Formula & Symmetry & Theory & V/N [Å3/atom] & expt. \\
\hline
scandium zirconium nitride Sc$_8$ZrN$_6$ & R$\bar{3}$, No. 148 & r2SCAN+rVV10 & 14.1 & - \\
Cu$_2$CdSiTe$_3$S & Cm, No. 8 & r2SCAN+rVV10 & 25.1 & - \\
GaAl$_7$Ge$_8$O$_{28}$ & P1, No. 1 & HSE06 & 11.6 & - \\
rubidium platinum germanide RbPt$_4$Ge$_4$ & I4/m, No. 87 & r²SCAN & 20.1 & - \\
lanthanum zinc germanide La$_2$Zn$_6$Ge$_3$ & P$\bar{6}$2m, No. 189 & r²SCAN & 19.2 & volume 19.41 Å³/atom (diffraction) \\
SrMg2Ga2N4 & P4/m & HSE06 & 12.8 & - \\
rhenium cadmium arsenide ReCd$_{11}$As$_{24}$ & C222, No. 21 & r2SCAN+rVV10 & 24.6 & - \\
Gd$_6$FeBi$_2$ intermetallic & P$\bar{6}$2m, No. 189 & r²SCAN & 29.1 & volume 28.46 Å³/atom (250 K, diffraction) \\
rubidium lithium yttrium iodide Rb$_2$LiYI$_6$ & Fm$\bar{3}$m, No. 225 & r²SCAN & 42.5 & - \\
strontium magnesium hydride SrMgH$_4$ & Cmc2$_1$, No. 36 & r²SCAN & 12.4 & - \\
strontium zinc germanide SrZnGe & P6$_3$/mmc, No. 194 & r²SCAN & 24.4 & - \\
hafnium niobium carbide Hf$_2$Nb$_2$C$_3$ & R$\bar{3}$m, No. 166 & r²SCAN & 13.2 & - \\